{"formula": "monoclinic BaSrLaBiO6", "sg": "Pc, monoclinic", "case": "300 K", "xc": "r²SCAN", "frequency ω at which the normalized cumulative κ_L of 100 nm grains reaches 50% [1/cm]": 48, "frequency ω at which the normalized cumulative κ_L of 100 nm grains reaches 90% [1/cm]": 189}
{"formula": "L12 TiIr3", "sg": "Pm-3m, cubic", "xc": "PBEsol + spin-orbit coupling", "RMS Fermi speed [×10⁶ m/s]": 0.50, "ħω_ln [meV]": 18, "α²F(ω)/ω-weighted RMS phonon energy [meV]": 20, "λ⟨ω²⟩ [meV²]": 150, "phonon energy ħω where cumulative λ(ω) reaches λ/2 [meV]": 19, "ħω_max [meV]": 35}
{"formula": "rhombohedral Y3O3S", "sg": "R-3, rhombohedral", "case": "conduction-band electrons", "xc": "HSE06 + spin-orbit coupling", "Seebeck coefficient (1e+18 cm⁻³ doping, 900 K) [μV/K]": -639, "Seebeck coefficient (1e+19 cm⁻³ doping, 900 K) [μV/K]": -444, "Seebeck coefficient (1e+20 cm⁻³ doping, 900 K) [μV/K]": -252, "Seebeck coefficient (1e+21 cm⁻³ doping, 900 K) [μV/K]": -94}
{"formula": "trigonal indium gallium tin fluoride (InGaSnF6)", "sg": "P3m1, trigonal", "case": "p-type carriers", "xc": "r2SCAN + spin-orbit coupling", "Seebeck coefficient (1e+18 cm⁻³ doping, 900 K) [μV/K]": 822, "Seebeck coefficient (1e+19 cm⁻³ doping, 900 K) [μV/K]": 624, "Seebeck coefficient (1e+20 cm⁻³ doping, 900 K) [μV/K]": 425, "Seebeck coefficient (1e+21 cm⁻³ doping, 900 K) [μV/K]": 224}
{"formula": "tetragonal Si3C", "sg": "P-4m2, tetragonal", "xc": "HSE06 + spin-orbit coupling", "intrinsic carrier density at 300 K [cm^-3]": 5.7e+19, "intrinsic carrier density at 600 K [cm^-3]": 9.5e+19, "intrinsic carrier density at 900 K [cm^-3]": 1.4e+20}
{"formula": "orthorhombic SrYAgSe2S", "sg": "Cmcm, orthorhombic", "case": "conduction-band electrons", "xc": "HSE06 + spin-orbit coupling", "Seebeck coefficient (1e+18 cm⁻³ doping, 600 K) [μV/K]": -534, "Seebeck coefficient (1e+19 cm⁻³ doping, 600 K) [μV/K]": -338, "Seebeck coefficient (1e+20 cm⁻³ doping, 600 K) [μV/K]": -159, "Seebeck coefficient (1e+21 cm⁻³ doping, 600 K) [μV/K]": -52}
{"formula": "tetragonal ordered PtSe0.5S0.5", "sg": "P-4m2, tetragonal", "case": "conduction-band electrons", "xc": "HSE06 + spin-orbit coupling", "Seebeck coefficient (1e+18 cm⁻³ doping, 300 K) [μV/K]": -538, "Seebeck coefficient (1e+19 cm⁻³ doping, 300 K) [μV/K]": -342, "Seebeck coefficient (1e+20 cm⁻³ doping, 300 K) [μV/K]": -158, "Seebeck coefficient (1e+21 cm⁻³ doping, 300 K) [μV/K]": -46}
{"formula": "cubic ordered Ga0.25Al0.75As", "sg": "P-43m, cubic", "case": "conduction-band electrons", "xc": "r2SCAN + spin-orbit coupling", "Seebeck coefficient (1e+18 cm⁻³ doping, 600 K) [μV/K]": -386, "Seebeck coefficient (1e+19 cm⁻³ doping, 600 K) [μV/K]": -213, "Seebeck coefficient (1e+20 cm⁻³ doping, 600 K) [μV/K]": -132}
{"formula": "orthorhombic aluminium oxychloride", "sg": "Pmmn, orthorhombic", "case": "p-type carriers", "xc": "r2SCAN + spin-orbit coupling", "Seebeck coefficient (1e+18 cm⁻³ doping, 600 K) [μV/K]": 763, "Seebeck coefficient (1e+19 cm⁻³ doping, 600 K) [μV/K]": 565, "Seebeck coefficient (1e+20 cm⁻³ doping, 600 K) [μV/K]": 367, "Seebeck coefficient (1e+21 cm⁻³ doping, 600 K) [μV/K]": 179}
{"formula": "C8H18BrLiN2O4", "sg": "Fdd2", "xc": "r2SCAN+rVV10", "phonon cutoff frequency [1/cm]": 3167, "mean phonon frequency [1/cm]": 1209, "first-moment Debye temperature [K]": 2320, "widest gap in the phonon density of states [1/cm]": 1174, "zero-point vibrational energy (ZPVE) [meV per atom]": 224.9, "constant-volume specific heat capacity at 298 K [J/(g K)]": 1.06}
{"formula": "monoclinic indium chromium fluoride (InCrF4)", "sg": "C2/c, monoclinic", "case": "300 K", "xc": "r2SCAN+U", "median group velocity v_g of the heat carriers in the direction of maximum thermal conductivity [km/s]": 2.0, "median τ_ph (heat carriers, highest-κ direction) [ps]": 0.64}
{"formula": "orthorhombic magnesium beryllium telluride (MgBeTe2)", "sg": "Pmn2_1, orthorhombic", "case": "p-type carriers", "xc": "r2SCAN + spin-orbit coupling", "Seebeck coefficient (1e+18 cm⁻³ doping, 300 K) [μV/K]": 423, "Seebeck coefficient (1e+19 cm⁻³ doping, 300 K) [μV/K]": 234, "Seebeck coefficient (1e+20 cm⁻³ doping, 300 K) [μV/K]": 98, "Seebeck coefficient (1e+21 cm⁻³ doping, 300 K) [μV/K]": 33}
{"formula": "monoclinic Li2ZnGeS4", "sg": "Pc, monoclinic", "case": "300 K", "xc": "r²SCAN", "lattice thermal conductivity [W/mK]": 7.8, "lattice thermal conductivity without isotope scattering [W/mK]": 8.0, "κ_L at 100 nm grain size [W/mK]": 3.8, "thermal diffusivity due to phonons [mm²/s]": 4.4, "volumetric heat capacity at constant volume [MJ/(m³ K)]": 1.79, "heat-capacity-weighted anharmonic linewidth-to-frequency ratio in percent": 1.3}
{"formula": "tetragonal calcium cobalt nitride (CaCoN)", "sg": "P4_2/mmc, tetragonal", "case": "600 K", "xc": "r²SCAN", "phonon frequency at which cumulative κ_lat reaches 50% of the total [1/cm]": 134, "phonon frequency at which cumulative κ_lat reaches 90% of the total [1/cm]": 318}
{"formula": "orthorhombic yttrium borate", "sg": "Cmcm, orthorhombic", "case": "conduction-band electrons", "xc": "r2SCAN + spin-orbit coupling", "Seebeck coefficient (1e+18 cm⁻³ doping, 900 K) [μV/K]": -779, "Seebeck coefficient (1e+19 cm⁻³ doping, 900 K) [μV/K]": -581, "Seebeck coefficient (1e+20 cm⁻³ doping, 900 K) [μV/K]": -383, "Seebeck coefficient (1e+21 cm⁻³ doping, 900 K) [μV/K]": -192}
{"formula": "tetragonal ordered Cd0.5Zn0.5GeP2", "sg": "I-4, tetragonal", "case": "p-type carriers", "xc": "HSE06 + spin-orbit coupling", "maximum S²σ/τ at 300 K for abs(S) ≥ 100 μV/K [×10¹⁰ W/(m K² s)]": 14}
{"formula": "tetragonal barium strontium cobalt oxide (BaSr2CoO5)", "sg": "I4/mcm, tetragonal", "xc": "r2SCAN+U", "root-mean-square displacement of oxygen along the c axis at 298 K [Å]": 0.106, "rms displacement of O perpendicular to c at 298 K [Å]": 0.107}
{"formula": "trigonal tantalum vanadium oxide (Ta2VO6)", "sg": "P-31m, trigonal", "xc": "r2SCAN+U", "elastic bulk modulus [GPa]": 126}
{"formula": "tetragonal bismuth copper aluminum selenide (BiCu2AlSe4)", "sg": "I-42m, tetragonal", "case": "conduction-band electrons", "xc": "HSE06 + spin-orbit coupling", "Seebeck coefficient (1e+18 cm⁻³ doping, 300 K) [μV/K]": -494, "Seebeck coefficient (1e+19 cm⁻³ doping, 300 K) [μV/K]": -298, "Seebeck coefficient (1e+20 cm⁻³ doping, 300 K) [μV/K]": -110, "Seebeck coefficient (1e+21 cm⁻³ doping, 300 K) [μV/K]": -27}
{"formula": "rhombohedral Y2PS", "sg": "R-3m, rhombohedral", "xc": "r²SCAN", "T_c assuming an effective Coulomb repulsion μ* of 0.10 [K]": 0.00, "T_c assuming an effective Coulomb repulsion μ* of 0.16 [K]": 0.00}
{"formula": "α-silver orthovanadate", "case": "p-type carriers", "xc": "HSE06 + spin-orbit coupling", "Seebeck coefficient (1e+18 cm⁻³ doping, 300 K) [μV/K]": 604, "Seebeck coefficient (1e+19 cm⁻³ doping, 300 K) [μV/K]": 407, "Seebeck coefficient (1e+20 cm⁻³ doping, 300 K) [μV/K]": 218, "Seebeck coefficient (1e+21 cm⁻³ doping, 300 K) [μV/K]": 76}
{"formula": "triclinic vanadium molybdenum oxide (V4Mo2O13)", "sg": "P1, triclinic", "xc": "r2SCAN+U", "E_form [eV atom⁻¹]": -2.18}
{"formula": "rhombohedral strontium molybdenum oxide (Sr3MoO6)", "sg": "R-3, rhombohedral", "xc": "r²SCAN", "average volume per atom [A^3/atom]": 15.9}
{"formula": "orthorhombic NaBOB", "sg": "Cmcm, orthorhombic", "case": "300 K", "xc": "r²SCAN", "frequency ω at which the normalized cumulative κ_L of 100 nm grains reaches 50% [1/cm]": 56, "frequency ω at which the normalized cumulative κ_L of 100 nm grains reaches 90% [1/cm]": 124}
{"formula": "trigonal Ho2O2(CN2)", "sg": "P-3m1, trigonal", "case": "conduction-band electrons", "xc": "r2SCAN + spin-orbit coupling", "Seebeck coefficient (1e+18 cm⁻³ doping, 600 K) [μV/K]": -554, "Seebeck coefficient (1e+19 cm⁻³ doping, 600 K) [μV/K]": -357, "Seebeck coefficient (1e+20 cm⁻³ doping, 600 K) [μV/K]": -176, "Seebeck coefficient (1e+21 cm⁻³ doping, 600 K) [μV/K]": -82}
{"formula": "monoclinic potassium beryllium oxide (K4Be3O5)", "sg": "C2/c, monoclinic", "case": "300 K", "xc": "r²SCAN", "lattice thermal conductivity [W/mK]": 1.7, "lattice thermal conductivity without isotope scattering [W/mK]": 1.7, "κ_L at 100 nm grain size [W/mK]": 1.6, "thermal diffusivity due to phonons [mm²/s]": 0.82, "volumetric heat capacity at constant volume [MJ/(m³ K)]": 2.08, "heat-capacity-weighted anharmonic linewidth-to-frequency ratio in percent": 6.8}
{"formula": "tetragonal KNaLaNbO5", "sg": "P4/nmm, tetragonal", "xc": "r²SCAN", "average volume per atom [A^3/atom]": 15.4, "experimental value": "volume = 15.55 Å³/atom (diffraction)"}
{"formula": "tetragonal ordered MgSn0.5Si0.5N2", "sg": "I-42m, tetragonal", "xc": "r²SCAN", "remark": "signs depend on the cell's orientation", "piezoelectric coefficient d14 [pC/N]": -6.0, "piezoelectric coefficient d36 [pC/N]": -3.6}
{"formula": "trigonal ScSiTe3", "sg": "P-31m, trigonal", "case": "p-type carriers", "xc": "r2SCAN + spin-orbit coupling", "remark": "The undoped crystal's own electrons and holes change the coefficient by 10 μV/K or more up to 10¹⁸ per cm³ at 600 K and up to 10¹⁹ at 900 K, and the second set's often at heavier doping and lower temperature too. Those values hang on the gap, and on giving electrons and holes the same relaxation time. r2SCAN usually makes a gap too narrow. HSE06 gives these bands a gap of 0.97 eV", "largest ratio of power factor to scattering time at 300 K [×10¹⁰ W/(m K² s)]": 6.7, "largest ratio of power factor to scattering time at 600 K [×10¹⁰ W/(m K² s)]": 17, "largest ratio of power factor to scattering time at 900 K [×10¹⁰ W/(m K² s)]": 27}
{"formula": "La4O4Se3", "sg": "Amm2", "case": "at 600 K", "xc": "r²SCAN", "a-axis lattice thermal conductivity [W/mK]": 2.5, "κ_ph ∥ b [W/mK]": 3.0, "lattice thermal conductivity along the c axis [W/mK]": 1.3}
{"formula": "Cu2ZnSiS4", "sg": "Pc", "xc": "r²SCAN", "stiffness coefficient c46 [GPa]": 0.1}
{"formula": "rhombohedral barium silver phosphide (Ba2AgP)", "sg": "R-3m, rhombohedral", "xc": "r2SCAN+rVV10", "1D u_rms(Ba) at 0 K [Å]": 0.043, "1D u_rms(Ag) at 0 K [Å]": 0.059, "1D u_rms(P) at 0 K [Å]": 0.060}